First-principles data

NaCl-type SrTe, -2% [001] uniaxial strain by PW91 => volume per atom 37.2 Å3/atom
β-AgI, under 4 GPa by PBEsol => volume per atom 30.6 Å3/atom; vs measured: AgI (P63mc) at ambient pressure: volume 34.03 Å³/atom (diffraction)
zinc-blende GaAs by WC => volume per atom 23.2 Å3/atom; vs measured: volume 22.59 Å³/atom (diffraction)
AlBPSb (space group P3m1), +0.8% [0001] uniaxial strain by PBEsol => volume per atom 19.4 Å3/atom
TiAg (space group P$\bar{3}$m1) by r²SCAN => volume per atom 17.3 Å3/atom; vs measured: TiAg (P4/mmm): volume 17.17 Å³/atom (diffraction)
GaSb-I by r²SCAN => volume per atom 28.9 Å3/atom
antifluorite Mg$_{2}$Si, -0.5% isotropic strain within the (110) plane by r²SCAN => volume per atom 20.9 Å3/atom; vs measured: unstrained Mg2Si (Fm-3m): volume 21.22 Å³/atom (diffraction)
CuAu-ordered Ga$_{0.5}$Al$_{0.5}$As, +0.8% [001] uniaxial strain by CHGNet 0.3.0 (machine-learned potential) => volume per atom 23.7 Å3/atom
half-Heusler TiNiGe, under 6 GPa by PBEsol => volume per atom 14.1 Å3/atom
RuNi (space group P4/mmm) by PBE => volume per atom 12.3 Å3/atom
B2 ScCu by LDA => volume per atom 15.9 Å3/atom; vs measured: volume 17.26 Å³/atom (diffraction)
LaCuS$_{2}$ (space group R$\bar{3}$m) by r²SCAN => volume per atom 29.5 Å3/atom; vs measured: LaCuS2 (P21/c): volume 20.70 Å³/atom (diffraction)